Simulation summary

Sc4AlN5 (C2/m) | PET-MAD-S 1.6 (machine-learned potential) | K0: 206 GPa
CdSc2S4 (I-4, tetragonal), fixed CdAl2S4 cell | PBE | me*: 1.31 m_e
tungsten diphosphide (Cmc2_1, orthorhombic) | MACE-MPA-0 (machine-learned potential) | volume per atom: 14.6 A^3/atom; vs expt.: volume = 14.64 Å³/atom (diffraction)
Co3GeSi2 (Cmmm, orthorhombic), under biaxial strain of -2% in the (010) plane | PBEsol | length of lattice vector a: 3.906 Å | lattice constant b: 12.37 Å | length of lattice vector c: 2.705 Å | density: 7.765 g cm⁻³ | average nearest-neighbor distance: 2.376 Å | shortest Si nearest-neighbour distance: 2.376 Å
Sc2InAl3N6 (Amm2, orthorhombic), under biaxial strain of +1% in the (001) plane | PBE | volume per atom: 10.5 A^3/atom
elpasolite cesium sodium indium chloride, under biaxial strain of +1.6% in the (001) plane, other dimensions fixed | PBEsol | me*: 0.43 m_e
Ba2Bi2O5 (P2_1/c, monoclinic), under biaxial strain of +2.4% in the (001) plane | r2SCAN | hole eff. mass (directional harmonic avg.): 1.593 m_e | total energy per atom referenced to zero strain: 6.932 meV/atom | average in-plane normal stress (+ tensile, − compressive): 2.594 GPa
AuInCr4S8 (F-43m, cubic), ferromagnetic | LDA | computed band gap: 0.00 eV
ditantalum pentoxide (Cmmm, orthorhombic) | PBE (remark: doubtful: it includes the strain energy of another functional's geometry) | formation enthalpy: -2.94 eV per atom; vs expt.: Ta2O5 (phase not stated): formation enthalpy = -2091.6 kJ/mol (298 K)
Mg3ScGaO6 (R3m), +0.75% shear strain between [1-100] and [0001] | PBE | me*: 0.48 m_e
Mg2GeSiN4 (Pc, monoclinic) | PBEsol | hole eff. mass (directional harmonic avg.): 1.528 m_e
CaHfCd2Sn4 (P4/mmm) | WC (remark: doubtful) | D(E) averaged from about 0.2 eV below to about 0.2 eV above EF: 0.469 states/eV per atom
diamond-cubic Ge (Fd-3m) | GFN1-xTB (tight binding) | K0: 69 GPa; vs expt.: bulk modulus = 75 GPa (diamond, single crystal, adiabatic)
ZrVSi2 (Pmmm) | PBEsol | volume per atom: 15.1 A^3/atom
InGa2AlSb4 (Cm, monoclinic), ε_[100] = +0.5%, uniaxial | PBE | longest Al bond length in the first coordination shell: 2.727 Å | mean ε_trans: -0.104 %
elemental selenium (P3_121, trigonal) | PBE (remark: doubtful: it relaxed to a cell whose proportions differ from the given one's by over 8%) | Debye temperature from elastic wave velocities: 129.2 K; vs expt.: Debye temperature = 151.7 K (hexagonal, calorimetric)